Simulation summary

B2 PdCu [Pm-3m, No. 221], -1.5% biaxial strain in the (111) plane / HSE06 / theoretical energy gap 0.00 eV; vs experiment: unstrained PdCu (Pm-3m): band gap 0 eV (metallic, no gap)
YTlSe2 [P63/mmc, No. 194], +2% biaxial strain in the (0001) plane, other dimensions held / WC / theoretical energy gap 1.20 eV
BaCdSn [Imm2, No. 44] / HSE06 / theoretical energy gap 0.00 eV
stannite CuZn2InS4 [I-42m] / r2SCANh / theoretical energy gap 1.91 eV
SiSSe [C2/m, No. 12] / r2SCAN+D4 / theoretical energy gap 2.71 eV
KLaSe2 [R-3m, No. 166], on the lattice of RbLaSe2 / PBE0@PBE / theoretical energy gap 3.80 eV
ZnIn2SnO6 [R3], +2.4% uniaxial strain along [0001] / HSE06 / theoretical energy gap 2.91 eV
YPd2Al [P63/mmc, No. 194], +2.25% shear strain between [11-20] and [1-100] / HSE06 / theoretical energy gap 0.00 eV
Ba2SrIn2As3P [Cm, No. 8] / PBEsol / theoretical energy gap 0.00 eV
LaPtSiN [P4/nmm, No. 129] / HSE06 / theoretical energy gap 0.00 eV
CuZn2GaTe4 [I-42m, No. 121], -1.6% biaxial strain in the (100) plane / AM05 / theoretical energy gap 0.75 eV
TiMo5 [Cmmm, No. 65] / HSE03 / theoretical energy gap 0.00 eV